First-principles data

[PET-MAD-S 1.6 (machine-learned potential)] orthorhombic TaAsSe (Immm) (remark: without LO-TO splitting): highest Γ-point phonon frequency = 282 cm⁻¹
[DFT (LDA)] trigonal Sc2YS3 (P-3m1): computed VBM–CBM gap = 0.00 eV
[r2SCAN+D4] MgS (P63mc), started as P63mc: mean atomic volume = 22.5 Å^3/atom [observed: MgS (Fm-3m): volume = 17.61 Å³/atom (diffraction)]
[DFT (LDA)] Sc5Sb4S (Immm), -2.4% uniaxial strain along [010]: density of states within about 0.2 eV of the Fermi energy = 0.284 states/eV per atom